First-principles data

compound	space group	case	theory	atomic volume [Å^3/atom]	experiment
Sb₂S₃	R3̄m, rhombohedral	-1% biaxial strain in the (0001) plane	PBE+D3(BJ)	23	unstrained Sb2S3 (Pnma): volume 24.36 Å³/atom (diffraction)
PbSnO₂S	P4/mmm, tetragonal	-	RPBE	19	-
cubic Na₃SbSe₄	I4̄3m, cubic	+2% biaxial strain in the (001) plane	PBEsol	26	unstrained Na3SbSe4 (I-43m): volume 26.38 Å³/atom (diffraction)
CdHgAsCl	P3m1, trigonal	at 1.5 GPa	PET-OMat-S (machine-learned potential)	30	-